Calculated properties

r2SCAN gives SrO2 [I4/mmm] a gap slope with pressure of -12.7 meV/GPa, a calculated gap slope with log volume of 1.08 eV, a calculated least direct gap slope with log volume of 1.08 eV and a hydrostatic bulk modulus of 85.1 GPa.

r2SCAN gives KClO4 [Pnma] a gap slope with pressure of 142 meV/GPa, a calculated gap slope with log volume of -3.07 eV, a calculated least direct gap slope with log volume of -3.01 eV and a hydrostatic bulk modulus of 21.6 GPa. Experimentally, KClO4 (Pnma) has a bulk modulus of 19.3 GPa.

r2SCAN gives Bi14O16(SeO4)5 [C2] a gap slope with pressure of -18.5 meV/GPa, a calculated gap slope with log volume of 1.40 eV, a calculated least direct gap slope with log volume of 1.39 eV and a hydrostatic bulk modulus of 75.8 GPa.

r2SCAN predicts that orthorhombic Ca2Si [Pnma] has a gap slope with pressure of -59.3 meV/GPa, a calculated gap slope with log volume of 2.26 eV, a calculated least direct gap slope with log volume of 2.26 eV and a hydrostatic bulk modulus of 38.2 GPa.

r2SCAN gives La2GeS5 [P21/c] a gap slope with pressure of -23.8 meV/GPa, a calculated gap slope with log volume of 1.41 eV, a calculated least direct gap slope with log volume of 0.57 eV and a hydrostatic bulk modulus of 59.1 GPa.

r2SCAN+rVV10 gives AuTeCl7 [P-1] a gap slope with pressure of 9.2 meV/GPa, a calculated gap slope with log volume of -0.09 eV, a calculated least direct gap slope with log volume of 0.03 eV and a hydrostatic bulk modulus of 10.0 GPa.

r2SCAN predicts that MnP4 [Cc] has a gap slope with pressure of 13.2 meV/GPa, a calculated gap slope with log volume of -1.88 eV, a calculated least direct gap slope with log volume of -1.88 eV and a hydrostatic bulk modulus of 143 GPa.

r2SCAN+rVV10 predicts that Rb2GeOSe2 [C2/m] has a gap slope with pressure of 38.2 meV/GPa, a calculated gap slope with log volume of -0.51 eV, a calculated least direct gap slope with log volume of -0.90 eV and a hydrostatic bulk modulus of 13.3 GPa.

r2SCAN+rVV10 predicts that In2Te5 [I4/m] has a gap slope with pressure of -152 meV/GPa, a calculated gap slope with log volume of 3.25 eV, a calculated least direct gap slope with log volume of 2.58 eV and a hydrostatic bulk modulus of 21.3 GPa.

r2SCAN gives GeSi3O8 [P3_221] a gap slope with pressure of 61.9 meV/GPa, a calculated gap slope with log volume of -2.56 eV, a calculated least direct gap slope with log volume of -2.63 eV and a hydrostatic bulk modulus of 41.4 GPa.

r2SCAN+rVV10 gives InAgTeSe [Cc] a gap slope with pressure of 38.0 meV/GPa, a calculated gap slope with log volume of -1.84 eV, a calculated least direct gap slope with log volume of -1.84 eV and a hydrostatic bulk modulus of 48.6 GPa.

r2SCAN predicts that SrGeO3 [Pm-3m] has a gap slope with pressure of 68.9 meV/GPa, a calculated gap slope with log volume of -13.3 eV, a calculated least direct gap slope with log volume of -13.4 eV and a hydrostatic bulk modulus of 193 GPa. When SrGeO3 (Pm-3m) is measured, the bulk modulus is 194 GPa (powder X-ray diffraction in a diamond anvil cell).

r2SCAN gives Sn2BaF6 [C2/c] a gap slope with pressure of -45.6 meV/GPa, a calculated gap slope with log volume of 1.13 eV, a calculated least direct gap slope with log volume of 1.13 eV and a hydrostatic bulk modulus of 24.7 GPa.

r2SCAN predicts that Ta2O5 [C2/m] has a gap slope with pressure of -110 meV/GPa, a calculated gap slope with log volume of 1.94 eV, a calculated least direct gap slope with log volume of 2.03 eV and a hydrostatic bulk modulus of 17.7 GPa.

r2SCAN+rVV10 predicts that HfTe4Cl6 [P-1] has a gap slope with pressure of -217 meV/GPa, a calculated gap slope with log volume of 3.59 eV, a calculated least direct gap slope with log volume of 3.59 eV and a hydrostatic bulk modulus of 16.5 GPa.

r2SCAN+U predicts that Li2NiO3 [C2/m] has a gap slope with pressure of 8.6 meV/GPa, a calculated gap slope with log volume of -1.13 eV, a calculated least direct gap slope with log volume of -1.38 eV and a hydrostatic bulk modulus of 132 GPa.

r2SCAN predicts that Ta2AgO6 [C2/m] has a gap slope with pressure of 3.6 meV/GPa, a calculated gap slope with log volume of -0.41 eV, a calculated least direct gap slope with log volume of -0.59 eV, a log moment slope with log volume of 0.37 and a hydrostatic bulk modulus of 115 GPa.

r2SCAN+U gives orthoferrite FeYbO3 a gap slope with pressure of 1.6 meV/GPa, a calculated gap slope with log volume of -0.31 eV, a calculated least direct gap slope with log volume of -0.31 eV, a log moment slope with log volume of 0.10 and a hydrostatic bulk modulus of 194 GPa.

r2SCAN+rVV10 predicts that Ag2TeSe2S [Cc] has a gap slope with pressure of -684 meV/GPa, a calculated gap slope with log volume of 11.1 eV and a hydrostatic bulk modulus of 16.2 GPa.

r2SCAN+rVV10 predicts that BiSbS3 [C2/m] has a gap slope with pressure of -211 meV/GPa, a calculated gap slope with log volume of 6.13 eV, a calculated least direct gap slope with log volume of 1.27 eV and a hydrostatic bulk modulus of 29.1 GPa.

r2SCAN+U gives BaCoRuO6 [P312] a gap slope with pressure of -7.0 meV/GPa, a calculated gap slope with log volume of 0.65 eV, a calculated least direct gap slope with log volume of -0.24 eV, a log moment slope with log volume of 0.14 and a hydrostatic bulk modulus of 93.0 GPa.

r2SCAN gives Mg2Se3O8 [C2/c] a gap slope with pressure of 16.4 meV/GPa, a calculated gap slope with log volume of -0.69 eV, a calculated least direct gap slope with log volume of -0.56 eV and a hydrostatic bulk modulus of 42.0 GPa.

r2SCAN+U predicts that FeCaTeO6 [P-31c] has a gap slope with pressure of 2.0 meV/GPa, a calculated gap slope with log volume of -0.20 eV, a calculated least direct gap slope with log volume of -0.23 eV, a log moment slope with log volume of 0.15 and a hydrostatic bulk modulus of 98.2 GPa.

r2SCAN gives Sn3NiCu2S8 [R-3m] a gap slope with pressure of -3.8 meV/GPa, a calculated gap slope with log volume of 0.32 eV, a calculated least direct gap slope with log volume of 0.28 eV, a log moment slope with log volume of 0.08 and a hydrostatic bulk modulus of 82.5 GPa.

r2SCAN predicts that Bi2Sr2O5 [P2_1/m] has a gap slope with pressure of -16.0 meV/GPa, a calculated gap slope with log volume of 0.75 eV, a calculated least direct gap slope with log volume of 0.53 eV and a hydrostatic bulk modulus of 46.5 GPa.

r2SCAN gives LaAs5 [P21/m] a gap slope with pressure of 0.4 meV/GPa, a calculated gap slope with log volume of -0.02 eV and a hydrostatic bulk modulus of 48.7 GPa.

r2SCAN+rVV10 predicts that CaAs2F12 [P-4m2] has a gap slope with pressure of -34.3 meV/GPa, a calculated gap slope with log volume of 0.64 eV, a calculated least direct gap slope with log volume of 0.75 eV and a hydrostatic bulk modulus of 18.5 GPa.

r2SCAN predicts that Hf2Pd2AlSb [I-42d] has a gap slope with pressure of 8.4 meV/GPa, a calculated gap slope with log volume of -1.13 eV, a calculated least direct gap slope with log volume of -1.20 eV and a hydrostatic bulk modulus of 134 GPa.

r2SCAN+U predicts that VTaAlO6 [P4_2nm] has a gap slope with pressure of 0.0 meV/GPa, a calculated gap slope with log volume of 0.00 eV, a calculated least direct gap slope with log volume of 0.01 eV, a log moment slope with log volume of 0.46 and a hydrostatic bulk modulus of 247 GPa.

r2SCAN+rVV10 gives HgPrCsSe3 [Cmcm] (remark: 4f levels left out) a gap slope with pressure of 21.1 meV/GPa, a calculated gap slope with log volume of -0.51 eV, a calculated least direct gap slope with log volume of -0.51 eV and a hydrostatic bulk modulus of 24.4 GPa.

r2SCAN gives ZnSrF4 [P2_1/c] a gap slope with pressure of 25.2 meV/GPa, a calculated gap slope with log volume of -1.89 eV, a calculated least direct gap slope with log volume of -1.97 eV and a hydrostatic bulk modulus of 75.1 GPa.

r2SCAN gives Ca2PN3 [Cmce] a gap slope with pressure of 24.1 meV/GPa, a calculated gap slope with log volume of -3.12 eV, a calculated least direct gap slope with log volume of -2.73 eV and a hydrostatic bulk modulus of 129 GPa.